Calculated properties

When NbRu3 (I4/mmm) is calculated with SevenNet-l3i5 (machine-learned potential), the mean atomic volume is 15.0 Å³ per atom.
We ran DFT (LDA) on fcc Ti and found that its B0 is 124 GPa. In the lab, Ti (P63/mmc) shows a bulk modulus of 104 GPa (293 K).
We ran DFT-HSE06 on Cs6H2ClF3 (Cm) and found that its calculated lowest direct band-gap energy E_dir is 4.244 eV, its Hill-averaged shear modulus GH is 7.49 GPa, its aggregate Young's modulus Y (VRH) is 19.13 GPa, its Poisson's ratio (Hill) is 0.276, its polycrystalline longitudinal sound velocity is 2.504 km s⁻¹ and its polycrystalline shear wave velocity is 1.392 km s⁻¹.
When C4H4N2O3 (P-1) is calculated with CHGNet 0.3.0+D3(BJ) (machine-learned potential), the mean atomic volume is 8.7 Å³ per atom. In the lab, it shows a volume of 9.08 Å³/atom (150 K, diffraction).
When ScWB2 (Amm2) (on the lattice of TiWB2) is calculated with DFT-r2SCAN, the density of electronic states g(E) within roughly 0.2 eV on either side of the Fermi level is 0.288 states/eV per atom.
We ran DFT-PBEsol on Co2AlInO8 (P-1) (ISPIN = 1) and found that its density of electronic states g(E) within roughly 0.4 eV on either side of the Fermi level is 0.830 states/eV per atom and its ΔE vs. the FM-initialized calculation is 135.1 meV per Co atom.
We ran OFR2 on TlGeTe3 (P21/m) (at p = 0.5 GPa) (remark: doubtful: the cells may differ in a second way, such as a distortion that only some of them made, so their differences needn't come from the stated change) and found that its density of electronic states g(E) within roughly 0.2 eV on either side of the Fermi level is 0.427 states/eV per atom.
When VSn2Se6 (C2/m) is calculated with PBEsol+SOC, the density of electronic states g(E) within roughly 0.2 eV on either side of the Fermi level is 0.550 states/eV per atom, the largest local spin magnetic moment μ_spin is 1.240 μB and the largest absolute orbital contribution to an atom's magnetic moment is 0.040 μB.
We ran MACE-MPA-0 (machine-learned potential) on Ta4AlSn (I422) and found that its B0 is 232 GPa.
We ran B3PW91 on Ga2Al2NP3 (P3m1) (ε_[0001] = +1.5%, uniaxial) and found that its calculated lowest direct band-gap energy E_dir is 1.219 eV.
When SiGe7 (P-4m2) (at 4.5 GPa) is calculated with DFT-r2SCAN, the a is 3.921 Å, the c-axis lattice parameter is 11.07 Å, the ρ_calc is 5.236 g/cm³, the mean NN distance is 2.394 Å, the min. Ge–1NN distance is 2.373 Å and the d_max from Ge to its first coordination shell is 2.411 Å.
When C8H6CrS4 (P-1) is calculated with DFT (LDA), the mean atomic volume is 13.1 Å³ per atom.